DFT results

| compound | symmetry | system | functional | remark | result | experiment |
|---|---|---|---|---|---|---|
| Au6HfMn | C2/m, #12 | uniaxial strain ε = +2.4% along [010] | DFT-PBEsol | - | unit-cell edge length a 8.842 Å; b lattice parameter 4.238 Å; lattice constant c 8.262 Å; density 17.21 g/cm^3; ⟨d_NN⟩ 2.816 Å; d_min(Hf–first shell) 2.859 Å | - |
| Au8Rh | I4/mmm, #139 | uniaxial strain ε = +1.5% along [001] | DFT-r2SCAN | - | unit-cell edge length a 8.575 Å; lattice constant c 4.197 Å; density 18.06 g/cm^3; ⟨d_NN⟩ 2.824 Å; d_min(Rh–first shell) 2.834 Å; d_max from Rh to its first coordination shell 2.891 Å | - |
| CaCu5-type Co5Y | - | uniaxial strain ε = +1.5% along [11-20] | DFT-PBEsol | - | unit-cell edge length a 4.834 Å; lattice constant c 3.884 Å; density 8.021 g/cm^3; ⟨d_NN⟩ 2.456 Å; d_min(Co–first shell) 2.376 Å; d_max from Co to its first coordination shell 2.455 Å | unstrained Co5Y (CaCu5 type, P6/mmm): density = 7.58 g/cm³; unstrained Co5Y (P6/mmm): a = 4.945, c = 3.958 Å (degassed, hydrogen removed) |
| Li4NCl | R-3m | +1.5% biaxial strain in the (10-10) plane | DFT-PBEsol | - | unit-cell edge length a 3.609 Å; lattice constant c 19.92 Å; density 1.694 g/cm^3; ⟨d_NN⟩ 2.071 Å; d_min(Li–first shell) 1.920 Å; d_max from Li to its first coordination shell 2.148 Å | unstrained Li4NCl (R-3m): a = 3.661, c = 19.743 Å (powder X-ray diffraction) |
| Rb2AgHoF6 | I4/m | - | DFT-PBEsol | - | unit-cell edge length a 6.281 Å; lattice constant c 9.194 Å; density 5.107 g/cm^3; ⟨d_NN⟩ 2.326 Å | - |
| CrFePt2 | Pmm2, #25 | - | DFT-PBEsol | not the ground state; doubtful | unit-cell edge length a 2.650 Å; b lattice parameter 4.265 Å; lattice constant c 4.662 Å; density 15.69 g/cm^3; ⟨d_NN⟩ 2.605 Å | - |
| GeO3Sn | R-3, #148 | uniaxial strain ε = +2% along [11-20] | r²SCAN+rVV10 | - | unit-cell edge length a 4.934 Å; lattice constant c 20.60 Å; density 5.421 g/cm^3; ⟨d_NN⟩ 1.937 Å; d_min(O–first shell) 1.886 Å; d_max from O to its first coordination shell 1.910 Å | - |
| GeIn2O6Pt | R3, #146 | uniaxial strain ε = +3.6% along [0001] | DFT-r2SCAN | - | unit-cell edge length a 5.321 Å; lattice constant c 14.73 Å; density 8.187 g/cm^3; ⟨d_NN⟩ 2.007 Å; d_min(Ge–first shell) 1.908 Å; d_max from Ge to its first coordination shell 1.989 Å | - |